Simulation summary

hexagonal USb (P6₃/mmc, hexagonal), atoms initially in the NiAs-type arrangement by PBEsol+SOC -> density of states within about 0.2 eV of the Fermi level 2.306 states/eV per atom, largest spin moment on one atom 2.118 μB, largest orbital moment on one atom, in size 1.842 μB, energy relative to the rocksalt structure 137.8 meV/atom; vs lab value: USb (Fm-3m): ordered moment = 2.8 μB (for U)